Simulation summary

Compound; Space group; Case; Method; Remark; Result; measured
(110)-oriented cubic Ti2MoAu surface; Fm-3m; 8.9 Å film; r2SCAN meta-GGA; -; average DOS within approximately ±0.2 eV of the Fermi level 0.832 states/eV per atom; -
(11-20)-oriented hexagonal V4ZnAlC2 surface; P-6m2; 5.8 Å film; DFT (PBEsol); -; average DOS within approximately ±0.2 eV of the Fermi level 0.865 states/eV per atom; -
(11-20)-oriented rhombohedral Pd2Te3 surface; R-3; 10.6 Å film; DFT (PBEsol); -; average DOS within approximately ±0.2 eV of the Fermi level 0.475 states/eV per atom; -
(110)-oriented Heusler ZrNi2Ga surface; Fm-3m; 8.5 Å film; DFT (PBEsol); -; average DOS within approximately ±0.2 eV of the Fermi level 0.611 states/eV per atom; -
RuPd2NiGe2; P42/nmc; (001) surface, 19.1 Å film; r2SCAN meta-GGA; -; average DOS within approximately ±0.2 eV of the Fermi level 0.828 states/eV per atom; -
(110)-oriented cubic WMn2Si surface; Fm-3m; 10.1 Å film; vdW-DF2; -; "average DOS within approximately ±0.2 eV of the Fermi level 0.766 states/eV per atom; spin polarization near E_F -33.17 %; largest atomic spin magnetic moment 0.820 μ_B"; -
CaZr5N6; -; (010) slab, about 15 Å thick ({110} on the underlying cubic axes), with C for the outermost N; HSE06 hybrid DFT; -; average DOS within approximately ±0.2 eV of the Fermi level 0.304 states/eV per atom; -
IrRhNi2Al4; R-3m; (11-20) surface, 6.2 Å film; vdW-DF2; -; average DOS within approximately ±0.2 eV of the Fermi level 0.489 states/eV per atom; -
tetragonal SrIr2In2; P4/nmm; -; TASK; -; average DOS within approximately ±0.2 eV of the Fermi level 0.354 states/eV per atom; -
LaNi2Zn5; -; (010) slab, about 7 Å thick (on the ordered crystal's own axes), with Hg for the outermost Zn; optB88-vdW; doubtful; average DOS within approximately ±0.2 eV of the Fermi level 0.594 states/eV per atom; -
LaY4Au5; -; (110) slab, about 10 Å thick, with Ag for the outermost Au; HSEsol; doubtful; average DOS within approximately ±0.2 eV of the Fermi level 0.765 states/eV per atom; -
Pt2Au; -; (0001) slab, about 14 Å thick ({111} on the underlying cubic axes); DFT (PBEsol); -; average DOS within approximately ±0.2 eV of the Fermi level 1.117 states/eV per atom; -
tetragonal CaRhAsF; P4/nmm; -; r2SCAN meta-GGA; -; average DOS within approximately ±0.2 eV of the Fermi level 0.466 states/eV per atom; -
(100)-oriented tetragonal MoCoGa surface; I4mm; 11.0 Å film; r²SCAN+rVV10; -; "average DOS within approximately ±0.2 eV of the Fermi level 0.575 states/eV per atom; spin polarization near E_F -2.14 %; largest atomic spin magnetic moment 1.673 μ_B"; -
(0001)-oriented rhombohedral Fe3Ni surface; R-3m; 4.0 Å film; r2SCAN meta-GGA; -; "average DOS within approximately ±0.2 eV of the Fermi level 0.639 states/eV per atom; spin polarization near E_F -57.08 %; largest atomic spin magnetic moment 3.099 μ_B"; -
(100)-oriented orthorhombic Co3B surface; Pnma; 12.7 Å film; r2SCAN meta-GGA; -; "average DOS within approximately ±0.2 eV of the Fermi level 0.763 states/eV per atom; spin polarization near E_F -49.92 %; largest atomic spin magnetic moment 1.929 μ_B"; -
monoclinic Pd2AuSn4; C2/m; -; r2SCAN meta-GGA; -; average DOS within approximately ±0.2 eV of the Fermi level 0.347 states/eV per atom; -
(0001)-oriented rhombohedral MoPd2 surface; R-3m; 20.2 Å film; BLYP; -; average DOS within approximately ±0.2 eV of the Fermi level 1.093 states/eV per atom; -
RuB; Immm; (010) surface, 4.9 Å film; r²SCAN+SOC; -; average DOS within approximately ±0.2 eV of the Fermi level 0.699 states/eV per atom; -
(010)-oriented monoclinic PdAu2Sn4 surface; C2/m; 10.4 Å film; DFT (PBEsol); -; average DOS within approximately ±0.2 eV of the Fermi level 0.427 states/eV per atom; -
orthorhombic TaPt2; Immm; -; r2SCAN meta-GGA; -; "average DOS within approximately ±0.2 eV of the Fermi level 0.493 states/eV per atom; mean Fermi velocity ⟨v_F⟩ 6.415 10⁵ m/s"; -
α-Co; P63/mmc; -; DFT-LDA; -; "average DOS within approximately ±0.2 eV of the Fermi level 0.898 states/eV per atom; spin polarization near E_F -46.42 %; largest atomic spin magnetic moment 1.554 μ_B; magnetocrystalline anisotropy energy (MAE, easy axis positive) -0.012 meV per atom; magnetocrystalline anisotropy energy density (positive for an easy axis) -0.196 MJ/m³; atomic orbital magnetic moment (most magnetic element) 0.063 μ_B"; ordered moment 1.71 μB (powder, for Co), magnetic anisotropy constant 0.41 MJ/m³ (hexagonal, 298 K, K1)
(001)-oriented monoclinic TaRh surface; P2/m; 18.1 Å film; HSE06 hybrid DFT; -; average DOS within approximately ±0.2 eV of the Fermi level 0.704 states/eV per atom; -
tetragonal ScZrRuGa; P4mm; -; DFT (PBEsol); -; "average DOS within approximately ±0.2 eV of the Fermi level 0.357 states/eV per atom; mean Fermi velocity ⟨v_F⟩ 3.115 10⁵ m/s; shear modulus (VRH average) 59.81 GPa; polycrystalline Young's modulus (Hill) 155.6 GPa; second-order elastic constant C11 225.9 GPa; second-order elastic constant C12 76.96 GPa"; -